{"formula": "TiSTe", "sg": "R-3m", "xc": "rVV10", "remark": "without LO-TO splitting", "top zone-centre optical mode [1/cm]": 336}
{"formula": "alpha-MgCl2", "sg": "R-3m", "xc": "r2SCAN+D3(BJ)", "remark": "without LO-TO splitting", "top zone-centre optical mode [1/cm]": 351}
{"formula": "PtHf3S7Te", "sg": "R3m", "xc": "MS-PBEl", "atomic volume [A^3/atom]": 24}
{"formula": "LiNaSeO4", "sg": "I-4", "xc": "DFT-PBEsol", "average electron effective mass [m_0]": 0.67}
{"formula": "Ni2TiMg", "sg": "Fm-3m", "xc": "PET-OMat-S (machine-learned potential)", "remark": "without LO-TO splitting", "top zone-centre optical mode [1/cm]": 324}
{"formula": "Sr2BaS3", "sg": "Immm", "xc": "HSEsol", "remark": "without LO-TO splitting", "top zone-centre optical mode [1/cm]": 226}
{"formula": "Cu2AgFrSe2", "sg": "C2/m", "case": "under biaxial strain of -1% in the (010) plane", "xc": "DFT-PBEsol", "ε(0)": 7}
{"formula": "PdNi2AgSn2", "sg": "Cmmm", "case": "+1.6% biaxial strain in the (100) plane", "xc": "hybrid DFT (HSE06)", "theoretical E_gap [eV]": 0.0}
{"formula": "Zn4MgSeTe4", "sg": "Imm2", "xc": "MACE-MPA-0 (machine-learned potential)", "remark": "without LO-TO splitting", "top zone-centre optical mode [1/cm]": 251}
{"formula": "GaAlSb2", "sg": "Pmn21", "xc": "DFT (LDA)", "remark": "without LO-TO splitting", "top zone-centre optical mode [1/cm]": 321}
{"formula": "Au3Al", "sg": "Imm2", "xc": "PET-OMat-S (machine-learned potential)", "remark": "doubtful: it relaxed to a cell whose proportions differ from the given one's by over 8%", "ΔHf [eV/atom]": -0.2}
{"formula": "CuPtW", "sg": "I4mm", "xc": "DFT (r2SCAN)", "theoretical density [g/cm^3]": 17.36, "nearest-neighbor distance averaged over all atoms [Å]": 2.668, "unit cell dimension a [Å]": 2.744, "lattice parameter c [Å]": 11.24, "⟨dNN⟩ (Cu site, 12-fold coordination) [Å]": 2.695}
{"formula": "Cu3AsS4", "sg": "P-43m", "case": "under biaxial strain of +2% in the (111) plane", "xc": "DFT (r2SCAN)", "min. optical phonon freq. at Γ (imag. as negative) [1/cm]": 76.72}
{"formula": "YSc2AlN4", "sg": "Pmmm", "xc": "hybrid DFT (HSE06)", "ΔHf [eV/atom]": -1.7}
{"formula": "Z phase (CrTaN)", "case": "+1% biaxial strain parallel to (100), zero out-of-plane strain", "xc": "r2SCAN+SOC", "theoretical E_gap [eV]": 0.0}
{"formula": "Ni4W", "sg": "R-3m", "xc": "EAM (force field)", "min. optical phonon freq. at Γ (imag. as negative) [1/cm]": 45.78}
{"formula": "CuV2ZrN", "sg": "P4/mmm", "xc": "hybrid DFT (HSE06)", "DOS within ~0.2 eV of EF [states/eV per atom]": 0.400, "C11 [GPa]": 255.4, "C12 [GPa]": 317.2, "C13 [GPa]": 65.78, "C33 [GPa]": 423.0, "C44 [GPa]": 35.69}
{"formula": "LiTi2C", "sg": "R3m", "xc": "rev-vdW-DF2", "atomic volume [A^3/atom]": 15}
{"formula": "Bi2MgSrK2", "sg": "P-4m2", "xc": "MACE-MPA-0 (machine-learned potential)", "K0 [GPa]": 19}
{"formula": "MgWPt2", "sg": "P4/mmm", "xc": "PET-OMat-S (machine-learned potential)", "remark": "without LO-TO splitting", "top zone-centre optical mode [1/cm]": 277}
{"formula": "Li3PTeSe3", "sg": "Cm", "case": "under biaxial strain of +0.75% in the (100) plane", "xc": "DFT-PBEsol", "strain-induced change in total energy [meV per atom]": 0.391, "mean in-plane normal stress in the tension-positive convention [GPa]": 0.349}
{"formula": "CuPdLaCa", "sg": "F-43m", "xc": "WC", "DOS within ~0.2 eV of EF [states/eV per atom]": 0.664, "Fermi-surface average of vF [10⁵ m/s]": 4.912}
{"formula": "RuNaO3", "sg": "P21/m", "xc": "DFT-PBEsol", "magnetization M [Bohr magnetons per atom]": 0.2}
{"formula": "δ-Sb2Te", "case": "under biaxial strain of -0.75% in the (10-10) plane", "xc": "LDA+SOC", "DOS within ~0.2 eV of EF [states/eV per atom]": 0.077}
{"formula": "Al3Sr2Ge", "sg": "R-3m", "xc": "MACE-MPA-0 (machine-learned potential)", "ΔHf [eV/atom]": -0.3}
{"formula": "PdNb3", "sg": "Cmmm", "xc": "DFT (LDA)", "Fermi-surface average of vF [10⁵ m/s]": 4.658, "ΔE (vs. Pm-3n phase) [meV per atom]": -7.63}
{"formula": "VMoTe4", "sg": "P-6m2", "case": "-4.5% [1-100] uniaxial strain", "xc": "optB88-vdW", "magnetization M [Bohr magnetons per atom]": 0.2}
{"formula": "SnCaSr2Te4", "sg": "P2/m", "xc": "WC", "atomic volume [A^3/atom]": 34}
{"formula": "PbHf2C MAX phase", "case": "under biaxial strain of -0.75% in the (0001) plane", "xc": "hybrid DFT (HSE06)", "atomic volume [A^3/atom]": 18}
{"formula": "Ta2LuLaO8", "sg": "C2", "xc": "DFT (r2SCAN)", "⟨dNN⟩ (La site, 8-fold coordination) [Å]": 2.471}
{"formula": "CsAu3S2", "sg": "P-3m1", "xc": "hybrid DFT (HSE06)", "theoretical density [g/cm^3]": 6.641, "nearest-neighbor distance averaged over all atoms [Å]": 2.589, "unit cell dimension a [Å]": 6.381, "lattice parameter c [Å]": 5.587, "⟨dNN⟩ (S site, 3-fold coordination) [Å]": 2.320, "expt.": "a = 6.192 Å (single crystal, single-crystal diffraction)"}
{"formula": "Al4NAs2P", "sg": "R3m", "xc": "hybrid DFT (HSE06)", "min. optical phonon freq. at Γ (imag. as negative) [1/cm]": 65.99}